DFT results

1. AgMoZr6 (space group No. 12), W replacing Mo (WMo), 1 of 4 replaced: PET-OMat-S (machine-learned potential) substitution energy E_sub 0.4 eV
2. Ga2Ca2Sr (space group No. 127), K replacing Sr (KSr), 1 of 6 replaced: r2SCAN+SOC (remark: doubtful: it includes the strain energy of another functional's geometry) substitution energy E_sub 0.8 eV
3. AgNiLaSi2(100) surface (space group No. 129), d_slab = 4.2 Å: HSE06 (remark: doubtful: it includes the strain energy of another functional's geometry) surface energy γ 1.4 J/m²
4. Ni2LaSbN(100) surface (space group No. 63), d_slab = 7.5 Å: r2SCAN+rVV10 density of states within about 0.2 eV of the Fermi energy 0.632 states/eV per atom
5. HfZr2MoN4 (space group P3m1), Ti substituting for Hf, 1 in 4: MACE-MPA-0 (machine-learned potential) substitution energy E_sub 0.1 eV
6. Mn3VTe8 (space group No. 166): HISS total magnetic moment per atom 0.9 μ_B/atom
7. Al2PrSi2 (space group No. 164): PBEsol unit-cell parameter a 4.163 angstrom, unit cell dimension c 6.769 angstrom, theoretical density 4.103 g/cc, nearest-neighbor distance averaged over all atoms 2.595 angstrom, separation of the closest pair of atoms 2.498 angstrom; vs measured: a = 4.21, c = 6.842 Å (X-ray powder diffraction)
8. SnGe6 (space group R-3m), neutral H interstitial, 42-atom cell: PBEsol density of states within about 0.4 eV of the Fermi energy 0.119 states/eV per atom
9. ordered Zn0.2Cd0.2Hg0.6S0.2Te0.8 (space group No. 8): Stillinger-Weber (force field) K0 48 GPa
10. Fe2PtNiN (space group P4/mmm), Co substituting for Fe, 1 in 12: r²SCAN substitution energy E_sub 0.4 eV
11. Cr3Si-type AlMo3, Pb replacing Al (PbAl), 1 of 8 replaced: HSE06 density of states within about 0.4 eV of the Fermi energy 0.395 states/eV per atom
12. orthorhombic FeLuO3: HSE06 total magnetic moment per atom 1.0 μ_B/atom; vs measured: saturation moment per atom = 0.0108 μB (orthoferrite, in a saturating field, weak ferromagnetic moment of canted antiferromagnet)
13. Ag2CaGeSi (space group No. 107): LDA (remark: doubtful: it includes the strain energy of another functional's geometry) formation energy -0.4 eV atom⁻¹
14. CdTe(001) surface (space group No. 62), d_slab = 15.3 Å: r²SCAN electron affinity 4.1 eV; vs measured: CdTe (cubic, F-43m): electron affinity = 4.28 eV
15. Ir6FeRu (space group No. 123), Ni replacing Fe (NiFe), 1 of 4 replaced: PBEsol density of states within about 0.4 eV of the Fermi energy 0.993 states/eV per atom, largest local magnetic moment (spin contribution) 2.332 μB
16. In3GaTeSe3, sheet: HSE06 (remark: doubtful: it includes the strain energy of another functional's geometry) enthalpy of mixing from the two-dimensional end members In3GaSe4 and In3GaTe4 of the same structure type 10.12 meV/atom
17. Zr2Ta3C5 (space group I4/mmm), neutral C vacancy (next to 6 Ta), 50-atom cell, from the pure elements: r²SCAN formation enthalpy 0.6 eV
18. Ga3NiCo2(110) surface (space group No. 123), d_slab = 3.9 Å: HSE06 density of states within about 0.2 eV of the Fermi energy 0.270 states/eV per atom, spin polarization ratio near the Fermi energy -2.31 %, largest local magnetic moment (spin contribution) 1.854 μB
19. ordered Mg0.5Cd0.25Zn0.25O(100) surface (space group No. 121), d_slab = 7.1 Å: HSE06 (remark: doubtful: it includes the strain energy of another functional's geometry) surface energy γ 2.5 J/m²
20. CoCuS2(11-20) surface (space group No. 166), d_slab = 14.9 Å: HISS computed minimum direct band gap 1.874 eV
21. ordered Ta1.5Nb1.5WC2 (space group No. 156), neutral Ta monovacancy (VTa) (site 2 of 3), 48-atom cell, chemical potentials of the pure elements: r2SCAN+SOC (remark: doubtful: it includes the strain energy of another functional's geometry) formation enthalpy 4.5 eV
22. MoW2TaAs6 (space group No. 8): r²SCAN unit-cell parameter a 13.32 angstrom, unit-cell parameter b 3.341 angstrom, unit cell dimension c 9.638 angstrom
23. ilmenite-type SnCaO3(11-20) surface, d_slab = 11.0 Å: r²SCAN ionization potential (IP) 6.5 eV; vs measured: SnCaO3 (Pnma): ionisation energy = 8.305 eV (film, 12 nm, in situ UPS)
24. Y2PdAu3Al4 (space group P-4m2), Fe substituting for Pd, 1 in 4: SOGGA11 (remark: doubtful: it includes the strain energy of another functional's geometry) substitution energy E_sub 1.6 eV
25. AgAu2Mn (space group No. 119): PBEsol C12 137.5 GPa, C13 127.2 GPa, C33 177.4 GPa, C44 58.91 GPa, largest local magnetic moment (spin contribution) 4.077 μB, Hill-averaged Poisson ratio 0.376
26. Au11PtSr (space group No. 2), neutral Au monovacancy (VAu) (site 2 of 7), 26-atom host supercell: HSE06 density of states within about 0.4 eV of the Fermi energy 0.272 states/eV per atom
27. Cd2MgS3, slab model of the (10-10) surface, t_film ≈ 10 Å, surface ∥ parent {211}_cubic, outermost Cd → Hg: N12-SX computed minimum direct band gap 1.346 eV
28. Ni3Hf2 (space group No. 64): LDA (remark: doubtful: it includes the strain energy of another functional's geometry) formation energy -0.4 eV atom⁻¹
29. NiPtFe4, slab model of the (110) surface, thickness ≈ 8 Å, indices referred to the ordered cell: r²SCAN computed band-gap energy 0.0 eV
30. ZnP2(100) surface (space group No. 33), d_slab = 4.6 Å: PBEsol computed minimum direct band gap 1.794 eV; vs measured: bulk ZnP2 (P43212): smallest direct gap = 2.46 eV (at an unstated temperature)
31. NiRu3Mo2(11-20) surface (space group No. 187), d_slab = 8.2 Å: HSE06 (remark: doubtful: it includes the strain energy of another functional's geometry) surface energy γ 2.6 J/m²
32. Ta2O5 (space group No. 65), Mn replacing Ta (MnTa), 1 of 12 replaced: r²SCAN total magnetic moment per cell 2 μB, largest local magnetic moment (spin contribution) 2.312 μB